Computed values

RuNiSi4 [C2/m], (100) surface, 18.8 Å film | DFT-PBE | mean distance to the nearest neighbour: 2.340 Å | distance between the film's outermost nuclei: 17.08 Å | shortest distance between two atoms: 2.294 Å
alpha-lead monoxide [P4/nmm, No. 129] | PBE+D3(BJ) | bulk modulus: 29 GPa [experiment: bulk modulus 23.1 GPa (powder, high-pressure X-ray diffraction)]
ordered Sc₀.₇₅Al₀.₂₅N [Pm3̄m, No. 221] | DFT-PBE | highest zone-centre vibration of the computed cell: 548.8 cm⁻¹
BN, (110) film, about 8 Å thick, with Al for the outermost B | DFT-PBEsol | electron affinity: 2.80 eV
TaTiPN [I-4m2] | DFT-PBE (remark: doubtful: it includes the strain energy of another functional's geometry) | formation energy: -0.80 eV per atom
BaSbBr [Fdd2], (010) surface, 12.8 Å film | PET-OMat-S+D3(BJ) (machine-learned potential) | surface energy: 0.39 J/m²
ordered InSb₀.₂₅P₀.₇₅ [P4̄3m, No. 215], neutral In vacancy defect, 32-atom host supercell | DFT-PBE | theoretical gap between filled and empty levels: 0.000 eV
AlIn₂As₂Sb(100) surface [Imm2, No. 44], 4.4 Å thin film | RPBE (remark: doubtful: it includes the strain energy of another functional's geometry) | surface energy: 0.28 J/m²
ScInO₃(100) surface [C2/m, No. 12], 5.8 Å thin film | DFT-PBE | ionization potential: 6.08 eV
ruthenium metal (Ru), (0001) film, ~11 Å thick, outermost Ru replaced by Ir | optB88-vdW | work function: 5.69 eV
O3-RhNaO₂, Ru-on-Rh substitution, +0.75% biaxial strain in the (0001) plane, 1/7 doping | DFT-PBEsol (remark: doubtful) | substitution energy: 0.42 eV
1T-titanium(IV) sulfide, ε_biaxial = +1.5%, strain plane (0001) | r2SCAN+rVV10 (remark: doubtful) | density of states within about 0.4 eV of the Fermi level: 0.141 states/eV per atom
ZrHfGe₂O₈ [I4̄, No. 82], Si-on-Ge substitution (site 2 of 2), substituted fraction x = 1/4 | DFT-PBE | theoretical widest gap near the Fermi level: 4.062 eV | theoretical gap between filled and empty levels: 4.062 eV
YLaN₂ [P4/mmm, No. 123] | optB88-vdW (remark: doubtful: it includes the strain energy of another functional's geometry) | energy of mixing from LaN and YN in the Fm-3m structure: 99.42 meV/atom
carbon (C), substitutional P dopant in a sheet, x_P = 3.12% | DFT-PBEsol | ionization potential: 4.42 eV
sodalite-type tetracalcium trialuminate, N-on-O substitution (4-fold site), substituted fraction x = 1/26 | DFT-PBE | lattice constant a: 8.903 Å | mean distance from the doped site to its 4 nearest neighbours: 2.445 Å | change in volume per atom: 0.993 %